## PbZr₃O₈ (space group P4̄3m)
MVS results
effective mass of electrons: 1.00 mₑ

## AgLiB₂Te₄ (space group I4̄)
r2SCAN results
lowest optical phonon frequency at Γ (imaginary shown as negative): 46.33 cm-1

## Al₃CoIr₂ (space group P3̄m1)
r2SCAN results
theoretical density: 11.33 g/cm3
⟨dNN⟩: 2.517 angstrom
lattice parameter along the a axis: 4.164 angstrom
c: 5.119 angstrom
average nearest-neighbor distance at the 8-coordinate Ir site: 2.558 angstrom

## Sn3O4 (space group P21/c), -1% uniaxial strain along [001]
HSE06 results
calculated minimum direct band gap: 2.752 eV

## HgMgAg₂F₆ (space group R3̄)
PET-MAD-S 1.6 (machine-learned potential) results
ΔEf: -2.1 eV atom⁻¹

## Sn₂CaTe₃ (space group Immm)
r2SCAN results
calculated electronic band gap: 0.8 eV

## RhPd5 (space group P4/mmm), -3% biaxial strain in the (100) plane
PET-OMat-S (machine-learned potential) results
remark: without LO-TO splitting
highest Γ-point phonon frequency: 229 cm-1

## C15 Co₂Nb (space group Fd3̄m), (001) in-plane biaxial strain of +1%
HSE06 results
cell volume per atom: 12 Å³ per atom
experiment: unstrained Co2Nb (Fd-3m): volume 12.95 Å³/atom (diffraction)

## ordered ZrTe₀.₅Se₀.₅ (space group Imma)
r2SCAN+D3(BJ)-ATM results
density of states N(E) averaged over approximately EF ± 0.4 eV: 0.564 states/eV per atom
enthalpy of mixing ΔH_mix from the P4/nmm end members ZrTe and ZrSe: 25.04 meV/atom

## Sn₂Cd₂SSe₃ (space group Pmm2)
PBEsol results
ΔEf: -0.5 eV atom⁻¹

## AlMoSi (space group Fdd2)
r2SCAN+SOC results
ΔEf: -0.4 eV atom⁻¹

## ordered Mg₀.₅Hg₀.₅Te (space group P4̄m2), biaxially strained by +1% in the (001) plane, cell otherwise fixed
HSE06 results
lowest optical phonon frequency at Γ (imaginary shown as negative): 36.43 cm-1

## Ru₂YP₂ (space group I4/mmm), +1.12% shear, axes [100] and [001]
PBEsol results
density of states N(E) averaged over approximately EF ± 0.2 eV: 0.383 states/eV per atom
energy difference ΔE with respect to the unstrained lattice: 0.554 meV/atom
τ_shear: 1.046 GPa

## Al₅Mg (space group P6̄m2)
r2SCAN results
lattice parameter along the a axis: 2.869 angstrom
c: 14.19 angstrom
theoretical density: 2.614 g/cm3
⟨dNN⟩: 2.842 angstrom

## ordered Hg₀.₄Zn₀.₆S (space group R3m)
HSE06 results
remark: without LO-TO splitting
highest Γ-point phonon frequency: 335 cm-1

## GaCsBr₃ (space group C2/m)
PBEsol results
effective mass of electrons: 0.60 mₑ